DFT results

[HSE] LaMoN3 (C2/c): calculated energy gap = 3.09 eV
[HSE] In4SbAs3 (P-43m), temperature: 300: phonon thermal conductivity in the direction of highest conductivity at room temperature from HSE06 Boltzmann transport calculations = 17.09 W/m·K, orientation-averaged phonon thermal conductivity at room temperature excluding phonon-isotope scattering (BTE with the HSE06 hybrid functional) = 17.13 W/m·K, HSE06-BTE ratio of four-phonon to total scattering for heat-conducting modes at room temperature = 16.4 %, κ-weighted median phonon MFP (HSE06, BTE, 300 K) = 317.8 nm, κL along a at room temperature (HSE06, BTE) = 17.09 W/m·K, κ_lat along the b axis at room temperature from the phonon Boltzmann equation in HSE06 = 17.09 W/m·K
[r²SCAN] 2H delafossite YCuO2: magnetic moment = 0.00 μB/atom
[r²SCAN] CaPt2Au4 (I4/mmm): magnetic moment = 0.00 μB/atom
[Slack's formula on r2SCAN+U's elastic constants] inverse spinel NiFe2O4 (Imma): κ_lat at room temperature from Slack's equation = 6.2 W/m·K; vs experimental value: NiFe2O4 (Fd-3m): thermal conductivity = 12.3 W/(m K) (polycrystal, 93.3% dense, 300 K, laser flash diffusivity)
[r²SCAN] BaCrF5 (P212121): magnetic moment = 0.00 μB/atom
[rev-vdW-DF2] SrSeO3 (P21/m): calculated smallest direct band-gap energy Eg,dir = 3.66 eV
[r²SCAN] (032) Cu2ZnSiS4 surface (Pc) (remark: may be polar): surface formation energy = 0.49 J/m2
[r²SCAN] (110) Sc3As2Te surface (I4/mmm): electron work function = 3.57 eV
[r2SCAN, without spin-orbit coupling, averaged at 300 K, over all directions] Sr2Ag2ZrS5 (C2/m): average effective mass of holes = 0.64 m₀
[HSE] RbGeIO6 (P312): E_f = -1.03 eV/atom
[r²SCAN] AgMg2AlTe4 (I-42m): volume = 32.3 A^3/atom
[PBEsol, with independent particles] B1 HfC, gap: HSE06, wavelength: 193, period: 100, width: 30, height: 150: film refractive index at 193 nm = 2.13, extinction coefficient κ of the film at a wavelength of 193 nm = 1.76
[HSE] LuAuO2 (R-3m): volume = 15.8 A^3/atom
[r²SCAN] Hg3Te2Br2 (I213): electronic dielectric permittivity εel (r2SCAN meta-GGA) = 6.80
[GGA-PBEsol] TlSc4Se3 (P63/mmc): shear modulus G = 41 GPa, E = 105 GPa